Calculated properties

* Y₂Pd (Pnma): DFT (PBEsol) bulk modulus 67 GPa
* zinc-blende BP: r2SCAN meta-GGA bulk modulus 169 GPa [experimental value: bulk modulus = 173 GPa (zinc blende, elastic measurements)]
* LiAl2V3O8 (R-3m): r2SCAN meta-GGA bulk modulus 199 GPa
* TaO(PO4) (Pnma): r2SCAN meta-GGA bulk modulus 73 GPa
* Cu2Bi4Te (R-3m): r2SCAN+rVV10 bulk modulus 44 GPa
* LuYO₂(O₂) (Cm): r2SCAN meta-GGA bulk modulus 165 GPa
* SrLaMgSbO₆ (P2₁): r2SCAN meta-GGA bulk modulus 141 GPa
* Rb₂Ge₂Se₅ (I-42m): r2SCAN+rVV10 bulk modulus 15 GPa
* BiAs₃O₆ (P-1): r2SCAN meta-GGA bulk modulus 20 GPa
* NaOH·H₂O (Pbca): r2SCAN+rVV10 bulk modulus 30 GPa
* BaLaGaTaN₃ (Cmcm): r2SCAN meta-GGA bulk modulus 91 GPa
* Ti₂WSi₆ (P6₂22): r2SCAN meta-GGA bulk modulus 179 GPa
* Ba₄Mn₃Hf(PO₄)₈ (C2/m): r2SCAN+U bulk modulus 72 GPa
* NiSeO₃ (Pnma): r2SCAN+U+rVV10 bulk modulus 122 GPa
* tetragonal scheelite BiVO4 (I41/a): r2SCAN+rVV10 bulk modulus 145 GPa [experimental value: BiVO4 (C2/c): bulk modulus = 150 GPa]
* TaNiBe (P4/nmm): r2SCAN meta-GGA bulk modulus 198 GPa